Cr2O8Sr3 in R-3m was studied in LDA, where its E_f equals -2.80 eV per atom. InN was studied in r2SCAN+D4, where its E_f equals -0.15 eV per atom. As measured, InN (P63mc) has a formation enthalpy of -4.6 kcal/mol (wurtzite, 298 K). β-AgI in P63mc was studied in optB88-vdW, where its E_f equals -0.20 eV per atom. As measured, it has a formation enthalpy of -62 kJ/mol (hexagonal, 298 K). Within GGA-PBE, Heusler LiPd2Ge in Fm-3m is found to have an E_f of -0.60 eV per atom. CdGeLi2S4 in Pmn21 was studied in MS2, where its E_f equals -0.95 eV per atom. OS6Sn2Sr2Zn in P-421m was studied in LDA, where its E_f equals -1.29 eV per atom. Within r2SCAN+D4, YIG (Fe5O12Y3) is found to have an E_f of -2.59 eV per atom. As measured, it has a formation enthalpy of -4980 kJ/mol, or -2.58 eV/atom (cubic garnet, powder, 298 K, oxide melt drop solution calorimetry). Cs2Hg3I8 in Cm was studied in HSE06+D3 (remark: it relaxed far from the starting structure), where its E_f equals -0.81 eV per atom.